Computed values

Task: estimate the DFT (PBE) result for orthorhombic ordered In0.5Ga0.5S (I222).
Answer: cell volume per atom 24.1 Å³/atom

Task: estimate the DFT (PBE) result for HfSi5C6 (Pm).
Answer: cell volume per atom 11.4 Å³/atom

Task: estimate the MACE-MPA-0 (machine-learned potential) result for tetragonal Mn2Cu2AsSb (P4mm) (-1.2% uniaxial deformation along [001]) (remark: not the ground state).
Answer: cell volume per atom 16.1 Å³/atom

Q: What does rigid-ion Morse (force field) give for tetragonal Zr2CaSrO6 (I-42m) (+1% uniaxial deformation along [001])?
A: The cell volume per atom is 13.8 Å³/atom.

Q: What does PET-OMat-S (machine-learned potential) give for trigonal ordered Na0.5Li0.5S (P3m1) (+1% biaxial strain parallel to (0001))?
A: The cell volume per atom is 20.0 Å³/atom.

Q: What does PET-OMAD-S (machine-learned potential) give for trigonal SnSi2Ge3 (P3m1) (+0.8% uniaxial deformation along [1-100])?
A: The cell volume per atom is 23.6 Å³/atom.

Task: estimate the GFN1-xTB (tight binding) result for trigonal ordered Sn0.125Si0.875C (P3m1).
Answer: cell volume per atom 11.5 Å³/atom

Task: estimate the SevenNet-0 (machine-learned potential) result for orthorhombic lead zirconate titanate 50/50 (Pb2ZrTiO6) (Amm2).
Answer: cell volume per atom 14.5 Å³/atom

Task: estimate the PBE+D3(BJ) result for hexagonal PtWS4 (P-6m2).
Answer: cell volume per atom 18.0 Å³/atom

Q: What does r2SCAN meta-GGA give for rhombohedral ordered GeS0.5Se0.5 (R-3m)?
A: The cell volume per atom is 20.9 Å³/atom.

Q: What does rVV10 give for orthorhombic TlSbSTe (Pmm2)?
A: The cell volume per atom is 30.1 Å³/atom.

Task: estimate the r2SCAN meta-GGA result for InAlPSb (R3m).
Answer: cell volume per atom 27.5 Å³/atom

Task: estimate the PBE+D3(BJ) result for orthorhombic AlB3N4 (Pmm2) (at a pressure of 1.5 GPa).
Answer: cell volume per atom 9.9 Å³/atom

Task: estimate the PET-MAD-S 1.6 (machine-learned potential) result for rhombohedral MgSnSe2 (R-3m).
Answer: cell volume per atom 24.1 Å³/atom

Q: What does SevenNet-l3i5 (machine-learned potential) give for orthorhombic NiFe3B4 (Imm2) (-1.2% biaxial strain parallel to (010))?
A: The cell volume per atom is 7.9 Å³/atom.

Task: estimate the DFT (PBE) result for cubic thallium monochloride (TlCl) (Fm-3m).
Answer: cell volume per atom 34.7 Å³/atom
In the lab, TlCl (Pm-3m) shows a volume of 29.68 Å³/atom (diffraction).

Q: What does MACE-MPA-0 (machine-learned potential) give for Cd2Zn2S3Se (P3m1) (+1.5% biaxial strain in the (0001) plane)?
A: The cell volume per atom is 24.5 Å³/atom.

Task: estimate the MACE-MPA-0 (machine-learned potential) result for rhombohedral Al2GaScO6 (R3).
Answer: cell volume per atom 9.8 Å³/atom

Task: estimate the MACE-MPA-0 (machine-learned potential) result for monoclinic In2CdSe2Te2 (C2).
Answer: cell volume per atom 34.0 Å³/atom

Q: What does SCAN give for monoclinic In4Au (C2/m)?
A: The cell volume per atom is 24.3 Å³/atom.

Q: What does DFT (PBE) give for rutile hafnium(IV) oxide?
A: The cell volume per atom is 12.5 Å³/atom.
Experimentally, HfO2 (P21/c) has a volume of 11.53 Å³/atom (diffraction).

Q: What does vdW-DF give for Sb (Im-3m)?
A: The cell volume per atom is 29.9 Å³/atom.
As measured, Sb (R-3m) has a volume of 29.96 Å³/atom (4 K, diffraction).

Task: estimate the SCAN result for cubic HgNi (Pm-3m).
Answer: cell volume per atom 14.9 Å³/atom
In experiments on HgNi (P4/mmm), the volume is 13.98 Å³/atom (diffraction).

Q: What does DFT (PBEsol) give for orthorhombic Sb2V2P3Cl3 (Pmm2)?
A: The cell volume per atom is 21.5 Å³/atom.